DFT results

Task: estimate the MACE-MPA-0 (machine-learned potential) result for orthorhombic KScSn2O6 (Pmm2).
Answer: lowest zone-center optical phonon frequency (negative if imaginary) -75.47 cm⁻¹

Task: estimate the DFT-PBEsol result for tetragonal Ca2PdO2Cl2 (I4/mmm).
Answer: V/N 17 Å^3/atom

As measured, VCo2Sn (Fm-3m) has a volume of 13.37 Å³/atom (diffraction).
Task: estimate the DFT-PBE result for cubic VCo2Sn (Fm-3m).
Answer: V/N 14 Å^3/atom

Q: What does r²SCAN+rVV10 give for trigonal HfSeS (P-3m1) ((0001)-plane biaxial strain: +3%, cell clamped out of plane)?
A: The lowest zone-center optical phonon frequency (negative if imaginary) is 13.56 cm⁻¹.

Q: What does DFT-PBE give for orthorhombic TaWN2 (Imm2) (+6.75% [100]/[001] shear strain)?
A: The electronic density of states near the Fermi level (within about 0.2 eV) is 0.358 states/eV per atom, the average Fermi velocity is 5.268 10⁵ m/s, the strain energy is 34.00 meV per atom and the shear stress τ is 15.07 GPa.

Task: estimate the DFT (LDA) result for orthorhombic ordered Sn0.5Ge0.5Se (Pmn2_1) (+3.6% (010) biaxial strain).
Answer: V/N 25 Å^3/atom

Task: estimate the DFT (LDA) result for cubic LaPb3 (Pm-3m) (using the LaIn3 cell parameters).
Answer: electronic density of states near the Fermi level (within about 0.2 eV) 0.607 states/eV per atom

Q: What does DFT (LDA) give for orthorhombic MgCd2SSe2 (Imm2) (-3.6% (001) biaxial strain) (remark: doubtful; without LO-TO splitting)?
A: The highest phonon wavenumber at q = 0 (without LO–TO splitting) is 360 cm⁻¹.

Task: estimate the DFT-PBEsol result for orthorhombic IrNbS (Pmn2_1).
Answer: electron band mass 0.61 m_e

Measurements on RuO4 (C2/c) find a density of 3.29 g/cm³ (monoclinic, relative density).
Q: What does r²SCAN+D3(BJ) give for monoclinic RuO4 (C2/c)?
A: The a-axis lattice constant is 9.143 Å, the lattice parameter b is 4.307 Å, the unit-cell edge length c is 8.271 Å, the volumetric mass density is 3.767 g/cm3, the mean NN distance is 1.688 Å and the angle between the a and c axes of the conventional cell is 116.7 deg.

Q: What does rev-vdW-DF2 give for hexagonal WCrTe4 (P-6m2) (+2.4% (0001) biaxial strain)?
A: The electronic density of states near the Fermi level (within about 0.2 eV) is 0.374 states/eV per atom, the spin polarisation in the vicinity of the Fermi level is 78.55 %, the largest single-site spin moment (m_max) is 2.411 μ_B, the strain energy is 9.114 meV per atom and the avg. in-plane stress (+ = tension) is 2.408 GPa.

Task: estimate the DFT (r2SCAN) result for triclinic ordered GeS0.25Se0.75 (P-1) (remark: doubtful: it includes the strain energy of another functional's geometry).
Answer: formation enthalpy -0.2 eV atom⁻¹